DFT results

Calculations on normal spinel Ga₂MgO₄ with mBJ yield a theoretical minimum vertical band gap of 5.487 eV. Calculations on δ′-NbN (P63/mmc) (+0.8% uniaxial strain along [0001]) with PBEsol yield a frequency of the lowest Γ-point optical mode (negative values denote imaginary frequencies) of 176.2 cm^-1. With PBE, we obtain for Hf3ZrO8 (Pmm2) an electron effective mass m* of 0.86 m_e. Calculations on BiMg (P-6m2) (+2% (0001) biaxial strain) with PET-OMAD-S (machine-learned potential) yield an energy difference ΔE with respect to the unstrained lattice of 2.484 meV/atom and an average in-plane stress (tensile positive) of 0.718 GPa. Calculations on CsCl-type AgMg with AM05 yield a volume per atom of 17.7 Å³/atom. When it is measured, the volume is 18.00 Å³/atom (diffraction). Calculations on Ca2In2O5 (Ima2) (+1% biaxial strain in the (001) plane, other dimensions held) with PBE yield a mean distance to the closest neighbouring atom of 2.157 Å, a shortest In–neighbor distance in the first coordination shell of 2.061 Å and a distance from In to its farthest first-shell neighbor of 2.295 Å. Calculations on BAs (P-6m2) with GFN1-xTB (tight binding) yield an elastic constant C33 of 24.22 GPa and an elastic constant C44 of 1.83 GPa. With LDA, we obtain for B2 NaCl (Pm-3m) a relative energy (rocksalt phase = 0) of 129.4 meV/atom. With PBE+D3(BJ), we obtain for coesite (SiO₂) an enthalpy of formation of -2.75 eV/atom. Experiment gives it a formation enthalpy of -3.136 eV/atom (298.15 K, lead borate solution calorimetry against quartz). With PBE, we obtain for Ga₂NP (P-4m2) a volume per atom of 16.0 Å³/atom. With PBE, we obtain for CaSrTi2O6 (Pmm2) a bulk modulus B of 100 GPa. With PBEsol, we obtain for WSe3 (P4/ncc) (remark: without LO-TO splitting) a highest phonon wavenumber at q = 0 (without LO–TO splitting) of 344 cm^-1. With rev-vdW-DF2, we obtain for ReMoW₂S₈ (P-6m2) an electronic DOS in a window of about ±0.4 eV centered on the Fermi energy of 0.302 states/eV per atom. With PBEsol, we obtain for NaGeNO (Pca2₁) ([001]–[010] shear strain: +1.5%) (remark: doubtful) a hole effective mass (harmonic mean over directions) of 2.953 m_e. Calculations on face-centered cubic Zn with LDA yield a volume per atom of 13.5 Å³/atom. When Zn (P63/mmc) is measured, the volume is 15.21 Å³/atom (diffraction). With WC, we obtain for GaSi₂ (P-3m1) (with the lattice vectors of GaAl₂) an electronic DOS in a window of about ±0.2 eV centered on the Fermi energy of 0.423 states/eV per atom. Calculations on Cu₂MgS₂Se (P3m1) (under 2 GPa) with PBE yield a volume per atom of 20.0 Å³/atom. With WC, we obtain for TiSi₂O₆ (C2) (-3% (001) biaxial strain) a theoretical minimum vertical band gap of 4.331 eV. With LDA, we obtain for SrHF (F-43m) (+0.75% (001) biaxial strain) a theoretical minimum vertical band gap of 4.346 eV. With PBE+rVV10L, we obtain for hcp Sn a frequency of the lowest Γ-point optical mode (negative values denote imaginary frequencies) of 29.05 cm^-1. Calculations on ZrNb₄CN₄ (R3m) (under 7.5 GPa) with r2SCAN yield an electronic DOS in a window of about ±0.2 eV centered on the Fermi energy of 0.426 states/eV per atom. With PBEsol, we obtain for GaB₃As₂Sb₂ (P3m1) (uniaxially strained by +1.6% along [0001], zero transverse strain) an electronic DOS in a window of about ±0.2 eV centered on the Fermi energy of 0.058 states/eV per atom, an energy difference ΔE with respect to the unstrained lattice of 3.499 meV/atom and a uniaxial normal stress (compression negative) of 3.866 GPa. With r2SCAN, we obtain for WTiCP (R3m) a volume per atom of 12.7 Å³/atom. With PBE, we obtain for AlGa₂InO₆ (R3) (R3 ordering, 50% unlike pairs) an energy relative to the R3 ordering with 54% unlike pairs of 11.41 meV/atom. Calculations on antifluorite Mg2Sn (Fm-3m) (on the lattice of Mg2Pb) with MACE-MPA-0 (machine-learned potential) yield a v_L (polycrystal) of 4.001 km/s, a polycrystalline transverse sound velocity of 2.278 km/s and a θ_D^el of 249.6 K. In experiments on unstrained Mg2Sn (Fm-3m), the Debye temperature is 240 K. Calculations on Al₂GaN₂Sb (P3m1) with HSE03 yield a theoretical band-gap energy of 0.00 eV. With HSE06@PBE, we obtain for Sn₃HfO₈ (Cmmm) (-1.5% biaxial strain parallel to (001), zero out-of-plane strain) a theoretical minimum vertical band gap of 3.623 eV. Calculations on LuYSe₂F₂ (R-3m) (+1.6% (0001) biaxial strain) with HSE06@PBE yield a theoretical band-gap energy of 2.96 eV. Calculations on Cd3HgS4 (Pm) with Stillinger-Weber (force field) yield a volume per atom of 24.9 Å³/atom. With PBE+D3(BJ), we obtain for ScLuO₂Cl₂ (P4mm) (remark: without LO-TO splitting) a highest phonon wavenumber at q = 0 (without LO–TO splitting) of 590 cm^-1. Calculations on Cu₂YLaSb₄ (P4mm) (uniaxially strained by +2.4% along [100], zero transverse strain) with r²SCAN+rVV10 yield an electronic DOS in a window of about ±0.2 eV centered on the Fermi energy of 0.314 states/eV per atom. With PBEsol, we obtain for NiCoHfSi₂ (I-4m2) (uniaxially strained by +3% along [001]) an electronic DOS in a window of about ±0.2 eV centered on the Fermi energy of 0.744 states/eV per atom and a maximum local spin moment of 0.003 μB.